First-principles data

BeCdSeTe (P3m1, No. 156) by PET-MAD-S 1.6 (machine-learned potential) => heat of formation -0.49 eV/atom
AsCaISr (Pmm2, No. 25) by r2SCAN (remark: without LO-TO splitting) => highest phonon wavenumber at q = 0 (without LO–TO splitting) 240 cm^-1
Pb₂ScSe₆Ta (Fm3̄m, No. 225) by PBE => heat of formation -0.58 eV/atom
2H-CSi (P6₃mc, No. 186) by SCAN => V/N 10.4 Å³ per atom; vs experiment: volume 10.34 Å³/atom (diffraction)